DFT results

Pb$_2$GeO$_4$ in I4/mmm, No. 139; GGA-PBEsol; electron effective mass: 0.26 mₑ
MgPbHg6Se8 in Pm, on the lattice of CdPbHg6Se8; r²SCAN; mean nearest-neighbor separation: 2.676 Å; avg. NN distance at the Mg site (4 neighbors): 2.617 Å
AgCrTeF$_2$ in P4/mmm, No. 123, ↑↑↓ spin order; SCAN+rVV10; average DOS within approximately ±0.4 eV of the Fermi level: 0.225 states/eV per atom; spin polarisation of the electronic states near the Fermi level: 5.64 %; maximum spin magnetic moment on a single atom: 3.297 Bohr magnetons
YHfNO$_2$ in I2$_1$2$_1$2$_1$, No. 24, external pressure of 20 GPa; PET-OMat-S+D3(BJ) (machine-learned potential); V/N: 11.9 Å^3/atom
CO2 in P42/mnm; rVV10 (remark: doubtful: two programs disagree under rVV10); V/N: 14.0 Å^3/atom; vs experiment: CO2 (Pa-3): volume = 14.82 Å³/atom (150 K, diffraction)
Ba2FeIr4Ge3 in P-4m2; PET-OMat-S (machine-learned potential); bulk elastic modulus: 104 GPa
AuBi$_3$O$_6$ in P2/m, No. 10; r²SCAN; bulk elastic modulus: 90 GPa
ZrSiO$_4$ in Cmmm, No. 65; AM05; V/N: 10.3 Å^3/atom; vs experiment: ZrSiO4 (I41/amd): volume = 10.95 Å³/atom (diffraction)
Mg$_2$CdTe$_3$ in I4/mmm, No. 139; MS-PBEl; average DOS within approximately ±0.2 eV of the Fermi level: 0.163 states/eV per atom
CuP$_2$CrSe$_6$ in C2, No. 5; rev-vdW-DF2; V/N: 22.1 Å^3/atom
WAg$_2$Co in Cmcm, No. 63; HSE (remark: doubtful: it includes the strain energy of another functional's geometry); ΔE$_f$: 0.96 eV/atom
Mg$_2$Sc$_3$MnS$_8$ in R$\bar{3}$m, No. 166, external pressure of 2 GPa; GGA-PBEsol; relative volume change: -2.499 %
MgHg$_5$SeTe$_5$ in P3m1, No. 156, uniaxial ε_[1$\bar{1}$00] = -2.25%, ε$_⊥$ = 0; r²SCAN (remark: doubtful: the k-mesh, or the interpolation on it, may be too coarse); R(589 nm): 36.47 %; refractive index n (λ = 589 nm): 3.441; 589 nm extinction coefficient: 1.394
PbTiAs2O8 in C2/m; LC-ωPBE; calculated lowest direct bandgap: 9.482 eV
FeCu$_3$ in I4/mmm, No. 139, in the FeIr$_3$ lattice; r²SCAN; average DOS within approximately ±0.2 eV of the Fermi level: 0.488 states/eV per atom; mean Fermi velocity ⟨v$_F$⟩: 5.330 10⁵ m/s; spin polarisation of the electronic states near the Fermi level: -39.77 %; Hill shear modulus: 28.80 GPa; isotropic Young's modulus in the Voigt–Reuss–Hill (VRH) scheme: 75.07 GPa; elastic modulus C$_{11}$: 93.47 GPa
Cr6AlP in Pm-3; r²SCAN; unit cell dimension a: 4.493 Å; calculated density: 6.774 g/cc; mean nearest-neighbor separation: 2.261 Å
SiCl$_4$ in I$\bar{4}$3m, No. 217; rVV10; elastic modulus C$_{11}$: 5.63 GPa; elastic modulus C$_{12}$: 7.10 GPa; elastic modulus C$_{44}$: 7.25 GPa
Mn$_4$Si$_7$ in P$\bar{4}$c2, No. 116, uniaxial [001] strain of +1.6%; r²SCAN; ⟨ε$_⊥$⟩: -0.299 %
Ca$_2$RuCoSn$_4$ in Amm2, No. 38; HISS+SOC; average DOS within approximately ±0.2 eV of the Fermi level: 0.433 states/eV per atom
Sr$_2$Ag$_2$CuO$_2$Se$_2$ in I4/mmm, No. 139; r²SCAN; calculated E$_g$: 0.00 eV
Sc$_4$ZrFe$_5$ in P4/mmm, No. 123; LDA; ΔE$_f$: -0.17 eV/atom
Ni$_2$GeSi in P4/nmm, No. 129; HSE (remark: doubtful); average DOS within approximately ±0.2 eV of the Fermi level: 0.218 states/eV per atom
Cu4Hg2SiGeS8 in Amm2; MS1 (remark: doubtful: it includes the strain energy of another functional's geometry); ΔE$_f$: -0.31 eV/atom
Co$_2$Ga$_2$Se$_5$ in P$\bar{3}$m1, No. 164, external pressure of 3 GPa; optB88-vdW; V/N: 20.4 Å^3/atom
CsSbTe2 in R3m; HSE; ΔE$_f$: -0.56 eV/atom
Na$_3$InCl$_6$ in R$\bar{3}$, No. 148; WC; lowest zone-centre optic mode frequency (negative when imaginary): 72.41 cm^-1
MnCu$_5$ in Cmmm, No. 65; PBEsol+DMFT; calculated E$_g$: 0.00 eV
SrCaPb$_2$Te$_4$ in Imma, No. 74, 46% unlike-species pairs, Imma ordering; r²SCAN; V/N: 35.3 Å^3/atom
Ge$_2$Bi$_2$Te$_5$ in P1, No. 1, 44% unlike-species pairs, P1 ordering; PET-OMat-S (machine-learned potential); V/N: 33.8 Å^3/atom
U$_3$ReO$_{12}$ in Im$\bar{3}$m, No. 229; GGA-PBEsol; unit cell dimension a: 8.102 Å; calculated density: 6.820 g/cc; mean nearest-neighbor separation: 1.969 Å
Bi$_2$Ge$_2$O$_7$ in C2/m, No. 12; MACE-MPA-0 (machine-learned potential); V/N: 15.5 Å^3/atom
SnMoTe$_4$ in Cm, No. 8; r²SCAN+rVV10; ΔE$_f$: -0.05 eV/atom